Computed values

| Compound | Symmetry | System | Method | Enthalpy of formation [eV atom⁻¹] | lab value |
|---|---|---|---|---|---|
| triclinic Rb2Li2SiO4 | P-1 | - | DFT (r2SCAN) | -2.33 | - |
| cubic ZrNi2Te | Fm-3m | - | DFT (PBE) | -0.18 | - |
| NdPt2Sn | P63/mmc | - | DFT (LDA) | -0.94 | - |
| monoclinic K2NaInBr6 | P2_1/c | - | DFT (r2SCAN) | -1.58 | - |
| trigonal LiGaP2S6 | P312 | - | optB86b-vdW | -0.56 | - |
| tetragonal Cs3MgH5 | I4/mcm | - | DFT (r2SCAN) | -0.32 | - |
| tetragonal LiY2Ru | P4/mmm | - | r2SCAN+rVV10 | -0.21 | - |
| AlTe2 | C2/m | - | r2SCAN+rVV10 | -0.32 | - |
| WB3 | C2/m | - | DFT (r2SCAN) | -0.17 | - |
| PbBrCl3 | R3m | no spin | rev-vdW-DF2 | -0.60 | - |
| cubic potassium tetrafluorozincate (K2ZnF4) | Fd-3m | - | DFT (r2SCAN) | -2.76 | - |
| cubic ZrIr2Zn | Fm-3m | - | DFT (r2SCAN) | -0.73 | - |
| tetragonal DyZrSb | I4/mmm | - | r2SCAN+rVV10 | -0.95 | - |
| trigonal Li2CaO2 | P-3m1 | - | DFT (r2SCAN) | -2.45 | - |
| tetragonal Cd2Ge5Se12 | I-4 | - | r2SCAN+rVV10 | -0.38 | - |
| monoclinic Na4BaO3 | C2/m | - | DFT (r2SCAN) | -1.67 | - |
| orthorhombic Zr12P13Se11 | Pmm2 | no spin | r2SCAN+rVV10 | -1.30 | - |
| PtIn8O8 | Fm-3m | - | DFT (r2SCAN) | -1.57 | - |
| TiVRe2 | Fm-3m | - | r2SCAN+rVV10 | -0.45 | - |
| cubic Mg2CuIn | Fm-3m | - | DFT (r2SCAN) | -0.03 | - |
| trigonal Zn4Al | P-3m1 | - | DFT (PBEsol) | 0.01 | - |
| tetragonal strontium cyanamide (SrCN2) | I4/mcm | - | r2SCAN+rVV10 | -1.00 | SrCN2 (phase not stated): formation enthalpy = -72.5 kcal/mol (298 K) |
| Ra3ScPo2S3 | P63/mcm | - | r2SCAN+rVV10 | -1.98 | - |
| rhombohedral RbScO2 | R-3m | - | DFT (r2SCAN) | -2.94 | - |
| monoclinic SrOsO5 | P2_1/c | - | r2SCAN+rVV10 | -1.69 | - |
| tetragonal Ca2Sc3CO4 | I4/mmm | no spin | DFT (r2SCAN) | -2.76 | - |
| tetragonal LaB2C2 | P4/mbm | - | r2SCAN+rVV10 | -0.54 | - |
| 1T-zirconium(IV) sulfide | P-3m1 | - | r2SCAN+rVV10 | -1.80 | formation enthalpy = -576.9 kJ/mol (at 298 K) |
| cubic lithium aluminum nitride (Li3AlN2) | Ia-3 | - | DFT (r2SCAN) | -0.99 | formation enthalpy = -567.8 kJ/mol (high-temperature oxide melt drop solution calorimetry) |
| rhombohedral lithium chlorate (LiClO3) | R-3 | - | rev-vdW-DF2 | -0.75 | LiClO3 (phase not stated): formation enthalpy = -88.2 kcal/mol (298 K) |
| cubic LiLu2Ru | Fm-3m | - | r2SCAN+rVV10 | -0.31 | - |
| cubic MgPtBi | F-43m | - | DFT (PBE) | -0.55 | - |